First-principles data

N2STi2 in P-3m1, No. 164 / DFT-r2SCAN / ρ: 4.262 g/cm^3 / average distance from each atom to its closest neighbor: 2.131 angstrom / lattice constant a: 3.384 angstrom / lattice constant c: 6.122 angstrom / mean distance d_avg of the 4 nearest atoms from the Ti site: 2.006 angstrom
inverse Heusler Fe2NiSi / DFT-r2SCAN / lattice constant a: 5.624 angstrom / ρ: 7.412 g/cm^3 / average distance from each atom to its closest neighbor: 2.435 angstrom [measured: a = 5.671 Å (inverse Heusler, Hg2CuTi type, XRD refinement)]
rock-salt CTa in Fm-3m, No. 225 / DFT (LDA) / electronic DOS in a window of about ±0.4 eV centered on the Fermi energy: 0.308 states/eV per atom
low-pressure BMg3N3, -2% biaxial strain parallel to (0001) / DFT-HSE06 / calculated band-gap energy: 2.8 eV
CrGa2Se4 in P-3m1, No. 164 / DFT-HSE06 / calculated band-gap energy: 0.0 eV
Cl4HgPbTl2 in C2/m, No. 12, -1% biaxial strain parallel to (100) / r²SCAN0 / calculated band-gap energy: 3.3 eV
Au3Se4V in P-43m, No. 215, under biaxial strain of +1.5% in the (110) plane, other dimensions fixed / r²SCAN+rVV10 / calculated minimum direct energy gap: 0.874 eV
Sc2RuCo in Fm-3m / WC / average band velocity magnitude at EF: 5.310 10⁵ m/s
GaNRuSr2 in P4/mmm, No. 123 / DFT-HSE06 (remark: doubtful: it includes the strain energy of another functional's geometry) / enthalpy of formation: -0.3 eV atom⁻¹
AsF5K2O in I4mm, No. 107 / DFT-PBEsol / enthalpy of formation: -2.4 eV atom⁻¹
Ca3Cd2Cu2As4 in P-3m1, -2.25% biaxial strain in the (11-20) plane / PET-MAD-S 1.6+D3(BJ) (machine-learned potential) / elastic strain energy: 8.443 meV atom⁻¹ / half-trace of the in-plane stress tensor (compression negative): -2.949 GPa
Zn4SSe2Te in Pmm2 / DFT-HSE06 / calculated band-gap energy: 2.0 eV
AlIn2O9Y3 in Cc, No. 9 / DFT-r2SCAN / mean clamped-ion dielectric constant: 3.874 / n∞ (orientational average): 1.968
GaZnZr2 in P4/mmm, No. 123, cell parameters taken from Zr2ZnAl / optPBE-vdW / electronic DOS in a window of about ±0.2 eV centered on the Fermi energy: 0.786 states/eV per atom / average band velocity magnitude at EF: 3.433 10⁵ m/s
AuI2K in P6_3/mmc, No. 194 / MS0 / enthalpy of formation: -0.9 eV atom⁻¹
BrCl3Cs2I2Sn in Fmm2, No. 42 / evGW0@r²SCAN / calculated band-gap energy: 3.9 eV
BaCaP2Zn in Cmc2_1, No. 36 / AK13 / effective mass of electrons: 0.43 m₀
Fe5Ir in C2/m, No. 12 / DFT-HSE06 / electronic DOS in a window of about ±0.2 eV centered on the Fermi energy: 0.366 states/eV per atom / spin polarisation near the Fermi level: -44.58 % / highest spin moment of any atom: 3.207 μ_B
TiIrGa5 in P4/mmm / DFT-PBEsol / volume per atom: 16 Å3/atom
GeH3K in R3m, No. 160 / DFT-HSE06 / enthalpy of formation: -0.1 eV atom⁻¹
PdSn2 in Fm-3m, No. 225 / DFT-r2SCAN / electronic DOS in a window of about ±0.2 eV centered on the Fermi energy: 0.363 states/eV per atom / average band velocity magnitude at EF: 10.20 10⁵ m/s / Voigt–Reuss–Hill shear modulus: 22.88 GPa / E_Hill: 63.30 GPa / elastic modulus C11: 123.3 GPa / elastic modulus C12: 74.28 GPa
CdF6Tl2Zn in P4/mmm, No. 123, P = 6 GPa / PET-MAD-S 1.6 (machine-learned potential) / volume per atom: 15 Å3/atom
C2MoSi2Ti3 in Pmm2, No. 25 / DFT-PBEsol / electronic DOS in a window of about ±0.2 eV centered on the Fermi energy: 0.528 states/eV per atom
S2Ti in P2_1/c, No. 14 / DFT-r2SCAN / lattice constant a: 5.905 angstrom / b lattice parameter: 6.007 angstrom / lattice constant c: 6.149 angstrom / ρ: 3.457 g/cm^3 / average distance from each atom to its closest neighbor: 2.383 angstrom / lattice parameter β (conventional cell): 99.46 degrees [measured: S2Ti (hexagonal, P-3m1): density 3.22 g/cm³]